Computed values

Q: What does PET-OMat-S (machine-learned potential) give for monoclinic In₅Al₂GaSe₈ (C2, #5) (remark: without LO-TO splitting)?
A: The top zone-centre optical mode is 352 cm^-1.

Q: What does DFT (PBE) give for tetragonal PbTiO₂S (P4mm, #99) (under 5 GPa) (remark: without LO-TO splitting)?
A: The top zone-centre optical mode is 465 cm^-1.

Experimentally, KLuS2 (R-3m) at ambient pressure has a highest zone-centre phonon of 287 cm⁻¹ (single crystal, 300 K, Raman).
Task: estimate the r2SCAN meta-GGA result for rhombohedral KLuS₂ (R3̄m, #166) (under 2 GPa) (remark: without LO-TO splitting).
Answer: top zone-centre optical mode 296 cm^-1

Measurements on ZrGeO4 (I41/a) find a highest zone-centre phonon of 802 cm⁻¹ (powder, Raman spectroscopy).
Q: What does MACE-MPA-0 (machine-learned potential) give for ZrGeO4 (R-3m) (remark: doubtful: it relaxed to a cell whose proportions differ from the given one's by over 8%; without LO-TO splitting)?
A: The top zone-centre optical mode is 557 cm^-1.

Q: What does revPBE+D3(BJ) give for rhombohedral Al₂PBi (R3̄m, #166) (remark: without LO-TO splitting)?
A: The top zone-centre optical mode is 317 cm^-1.

Task: estimate the PET-OMat-S (machine-learned potential) result for Mn6Co2CN (P4/mmm) (remark: without LO-TO splitting).
Answer: top zone-centre optical mode 733 cm^-1

Task: estimate the MACE-MPA-0 (machine-learned potential) result for hexagonal LiCuSn (P6₃/mmc, #194) (remark: without LO-TO splitting).
Answer: top zone-centre optical mode 322 cm^-1

Task: estimate the PET-MAD-S 1.6 (machine-learned potential) result for tetragonal Ba₂Zr₂N₃F₃ (P4mm, #99) (remark: without LO-TO splitting).
Answer: top zone-centre optical mode 853 cm^-1

Q: What does RPBE give for CaF2-type CoSi₂ (under biaxial strain of -1% in the (001) plane) (remark: without LO-TO splitting)?
A: The top zone-centre optical mode is 331 cm^-1.

Q: What does DFT (PBEsol) give for an ultrathin sheet of MoS₂ (uniaxial strain of +3% parallel to the shortest primitive vector, no Poisson relaxation) (remark: without LO-TO splitting)?
A: The top zone-centre optical mode is 465 cm^-1.

Task: estimate the PET-MAD-S 1.6 (machine-learned potential) result for trigonal RbAgI₂ (P3̄m1, #164) (under 2 GPa) (remark: without LO-TO splitting).
Answer: top zone-centre optical mode 118 cm^-1

Task: estimate the DFT (PBEsol) result for tetragonal InGaN₂ (P4̄m2, #115) (+5.4% shear deformation between [110] and [001]) (remark: without LO-TO splitting).
Answer: top zone-centre optical mode 613 cm^-1

Task: estimate the DFT (PBEsol) result for B3Al5N8 (Pm) (remark: without LO-TO splitting).
Answer: top zone-centre optical mode 986 cm^-1

Task: estimate the MACE-MPA-0 (machine-learned potential) result for cubic NaMnF₃ (Pm3̄m, #221) (remark: not the ground state; without LO-TO splitting).
Answer: top zone-centre optical mode 460 cm^-1

Q: What does DFT-LDA give for hexagonal TiSiO₄ (P6̄m2, #187) (uniaxial [11̄00] strain of +2%) (remark: without LO-TO splitting)?
A: The top zone-centre optical mode is 1203 cm^-1.

Task: estimate the DFT (PBE) result for trigonal BeZnSe₂ (P3m1, #156) (+3% shear deformation between [0001] and [112̄0]) (remark: without LO-TO splitting).
Answer: top zone-centre optical mode 492 cm^-1

Q: What does PET-OMAD-S (machine-learned potential) give for tetragonal Ti₂TaRu₃ (P4/mmm, #123) (remark: without LO-TO splitting)?
A: The top zone-centre optical mode is 331 cm^-1.

Q: What does PET-MAD-S 1.6 (machine-learned potential) give for orthorhombic HfNb₃N₄ (Pmm2, #25) (remark: without LO-TO splitting)?
A: The top zone-centre optical mode is 679 cm^-1.

Q: What does GFN1-xTB (tight binding) give for trigonal SnSi₅C₃Ge₃ (P3m1, #156) (remark: without LO-TO splitting)?
A: The top zone-centre optical mode is 762 cm^-1.

Experimentally, unstrained BaTiO3 (P4mm) has a highest zone-centre phonon of 519 cm⁻¹ (polycrystal, Raman).
Task: estimate the SevenNet-0 (machine-learned potential) result for tetragonal perovskite BaTiO₃ (under biaxial strain of +1.5% in the (100) plane) (remark: without LO-TO splitting).
Answer: top zone-centre optical mode 623 cm^-1

Task: estimate the PET-OMat-S+D3(BJ) (machine-learned potential) result for YScInN3 (Imm2) (remark: without LO-TO splitting).
Answer: top zone-centre optical mode 538 cm^-1

Q: What does SevenNet-l3i5 (machine-learned potential) give for PtPdNi2Ge4 (Pm) (remark: without LO-TO splitting)?
A: The top zone-centre optical mode is 238 cm^-1.

Task: estimate the r2SCAN meta-GGA result for cubic SiGe₇ (P4̄3m, #215) (remark: without LO-TO splitting).
Answer: top zone-centre optical mode 388 cm^-1

Q: What does vdW-DF-cx give for zincblende SnGe (remark: without LO-TO splitting)?
A: The top zone-centre optical mode is 233 cm^-1.

Q: What does MACE-MPA-0 (machine-learned potential) give for rhombohedral ZrMoN₂ (R3̄m, #166) (remark: without LO-TO splitting)?
A: The top zone-centre optical mode is 430 cm^-1.

Task: estimate the r2SCAN meta-GGA result for alpha-Hf (remark: without LO-TO splitting).
Answer: top zone-centre optical mode 90 cm^-1

Experiment gives unstrained AlP (F-43m) a zone-centre TO phonon of 54.6 meV (300 K).
Task: estimate the DFT-LDA result for zincblende AlP (at the lattice parameters of GaP) (remark: without LO-TO splitting).
Answer: top zone-centre optical mode 453 cm^-1

Task: estimate the PET-MAD-S 1.6 (machine-learned potential) result for Tl2Na2PBr (P4mm) (remark: without LO-TO splitting).
Answer: top zone-centre optical mode 260 cm^-1

Q: What does DFT (PBEsol) give for B2 TiRu (Pm-3m) (remark: without LO-TO splitting)?
A: The top zone-centre optical mode is 231 cm^-1.

Task: estimate the SevenNet-l3i5 (machine-learned potential) result for Zr2V2GeSi (P4mm) (remark: without LO-TO splitting).
Answer: top zone-centre optical mode 328 cm^-1

Task: estimate the optB88-vdW result for hexagonal Na₃Sb (P6₃/mmc, #194) (remark: without LO-TO splitting).
Answer: top zone-centre optical mode 200 cm^-1

Task: estimate the MACE-MPA-0 (machine-learned potential) result for orthorhombic SnGeSi₂O₈ (Pmmm, #47) (remark: without LO-TO splitting).
Answer: top zone-centre optical mode 883 cm^-1